DFT results

We ran a Pourbaix diagram (r²SCAN, with tabulated energies of ions and oxides) on Ba5Sn2O9 (C2/m) (pH: 7) and found that its ΔG_pbx (pH 7, 1.23 V) is 0.57 eV per atom, its fraction of atoms, not counting oxygen and hydrogen, that pass into solution or the gas phase at pH 7 and a potential of 1.23 V is 71 % and its volume ratio of oxygen-containing solid products to the parent phase at pH 7 and 1.23 V is 0.3.